Calculated properties

r²SCAN+rVV10 run on TlIn2I3(20-21) slab (space group No. 164) finished: specific surface energy = 0.2 J/m^2
DFT-PBEsol run on Hf3RhO (space group Cmcm) finished: formation energy from the elements = -1.5 eV per atom
r²SCAN+rVV10 run on ScHfCAs (space group No. 186) finished: formation energy from the elements = -1.1 eV per atom
Boltzmann equation in r²SCAN run on ZnSiN2 (space group No. 122), temperature: 300, grain: 20 finished: κ_l,avg (300 K, phonon BTE, r2SCAN) = 54.21 W/(m K), lattice contribution to the thermal conductivity along the least conducting axis at 300 K, calculated by solving the BTE with the r²SCAN functional = 52.38 W/(m K), ratio of maximum to minimum directional lattice thermal conductivity at 300 K from the Boltzmann transport equation with the r2SCAN functional = 1.11, mean relative phonon linewidth at 300 K (BTE, r2SCAN) = 0.70 %, off-diagonal fraction κ_OD/κ_L at 300 K (BTE, r2SCAN) = 0.34 %, average lattice thermal conductivity at 300 K for a grain size of 20 nm (r2SCAN) = 5.8 W/(m K)
DFT-r2SCAN run on Li2CdSiTe4 (space group No. 82) finished: shear modulus G = 12 GPa, E-modulus = 31 GPa
r²SCANh run on Ga5As3S3 (space group No. 25) finished: calculated direct gap E_g^dir = 1.83 eV, D_calc = 4.44 g/cc, energy relative to competing phases = 21 meV/atom
DFT-HSE06 run on Be2B2PN5 (space group C2) finished: mean atomic volume = 7 Å^3/atom
r²SCAN+DMFT at 600 K with a fixed double counting, paramagnetic, with an assumed rate for phonons run on L12 TaCo3, double counting: fixed, bands: r2scan, kelvin: 600 (remark: with mostly assumed scattering) finished: DMFT-calculated specific electrical resistance at 600 K = 35 uOhm cm, thermoelectric power calculated within DMFT at 600 K = 12 uV/K
r²SCAN+rVV10 run on TlBaGaTe5 (space group No. 140) finished: mean atomic volume = 33 Å^3/atom
DFT-r2SCAN run on BaZn3O4 (space group No. 36) finished: static k value = 13
DFT-r2SCAN run on ScOsGe(0001) slab (space group No. 189) finished: specific surface energy = 2.2 J/m^2
DFT-r2SCAN run on Li8Mg4Hg3CdP8 (space group No. 81) finished: formation energy from the elements = -0.7 eV per atom
HSEsol run on MgAl4Te7 (space group No. 4) finished: calculated band gap E_g = 1.8 eV
DFT-r2SCAN run on VB3 (space group C2/m), (40-1) surface finished: work function = 4.8 eV
DFT-HSE06 run on BaOsIrB2 (space group No. 66) finished: calculated band gap E_g = 0.0 eV
DFT-HSE06 run on V2CrMnSi (space group No. 160) finished: calculated direct gap E_g^dir = 0.63 eV
B3LYP run on GeO2 (space group I4/m) finished: optical permittivity ε_opt = 3.29, frequency of the lowest Γ-point optical mode = 137 cm-1, highest optical phonon frequency for q → 0 including the nonanalytic term = 818 cm-1 [measured: GeO2 (P42/mnm): electronic permittivity = 4.1 (in the basal plane)]
DFT-r2SCAN run on AlSbO4 (space group No. 113) finished: mean atomic volume = 10 Å^3/atom
DFT-r2SCAN run on Mg4HgSiB4 (space group No. 187) finished: width of the spectral range with hyperbolic behavior = 0.12 eV, chroma C* = 6, CIELAB L* = 84, a* = 4, b* = 5, minimum plasma frequency over polarization directions = 2.95 eV
r²SCAN+rVV10 run on InAlTe2ICl (space group P3m1) finished: mean atomic volume = 35 Å^3/atom
r²SCAN+U run on Ni6O7 (space group No. 2) finished: shear modulus G = 93 GPa, E-modulus = 237 GPa
DFT-r2SCAN run on LaAgTi2O6(02-21) slab (space group No. 146) finished: specific surface energy = 1.0 J/m^2
r²SCAN, for the best-conducting or the mean polarisation run on NbSe5 (space group No. 63) (remark: above a zero of ε1 at 2.06 eV that is too damped to count) finished: energy ħω_pl of the lowest plasma resonance (highest-conductivity or mean polarisation) = 7.59 eV
r²SCAN+rVV10 run on BeGeAs2 (space group No. 122) finished: shear modulus G = 59 GPa, E-modulus = 141 GPa